| formula | symmetry | system | experiment | functional | remark | result |
|---|---|---|---|---|---|---|
| Nd2CuO4-type La2PdO4 | - | - | volume = 14.82 Å³/atom (diffraction) | PET-OMat-S (machine-learned potential) | - | volume 15.0 Å³ per atom |
| Pt3SSe5 | P3m1 | - | - | rev-vdW-DF2 | - | lattice constant a 3.752 Å; lattice constant c 14.85 Å; density 9.287 g/cm³; mean distance to the nearest neighbour 2.514 Å |
| TiMoS3Se | P3m1 | -0.5% uniaxial strain along [11-20] | - | PBE+D3(BJ) | doubtful | density of states within about 0.2 eV of the Fermi level 0.188 states/eV per atom |
| InCu7O4 | C2/m | - | - | GGA-PBE | - | volume 14.6 Å³ per atom |
| ordered PdNiSi0.5Ge1.5 | Pm | +3% biaxial strain in the (001) plane | - | LDA | - | theoretical band gap 0.00 eV |
| Zn2SSe | P3m1 | +2% biaxial strain in the (11-20) plane | - | Stillinger-Weber (force field) | - | energy relative to the unstrained cell 6.647 meV/atom; mean in-plane stress, positive in tension 2.430 GPa |
| TaNb2N3 | P2_1/m | -2% uniaxial strain along [001] | - | GGA-PBEsol | - | density of states within about 0.4 eV of the Fermi level 0.409 states/eV per atom; energy relative to the unstrained cell 3.644 meV/atom; uniaxial stress, positive in tension -5.716 GPa |
| GeBiSbTe4 | - | sheet, +4.8% biaxial strain in its plane | - | r2SCAN+rVV10 | doubtful | ionization potential 5.70 eV |